Calculated properties

| crystal | space group | functional | volume [Å³/atom] | lab value |
|---|---|---|---|---|
| Rb3LiBe4As4 | P21/m, No. 11 | r²SCAN+rVV10 | 25.0 | - |
| CoFeF6 | P21 | r²SCAN+U | 12.0 | - |
| Ca2CuO3 (dicalcium cuprate) | Immm, No. 71 | PBE | 12.8 | volume 12.56 Å³/atom (diffraction) |
| PdSCl | C2/m, No. 12 | rev-vdW-DF2 | 21.3 | - |
| LiMn3Fe2S6 | C2, No. 5 | r2SCAN | 20.3 | - |
| MnRhP | P4/nmm, No. 129 | r²SCAN+rVV10 | 13.8 | - |
| CsClO4 | P21/m | r²SCAN+rVV10 | 18.4 | CsClO4 (F-43m): volume 21.01 Å³/atom (diffraction) |
| KMnO4 | I41/a | PBE | 17.2 | KMnO4 (Pnma): volume 16.20 Å³/atom (diffraction) |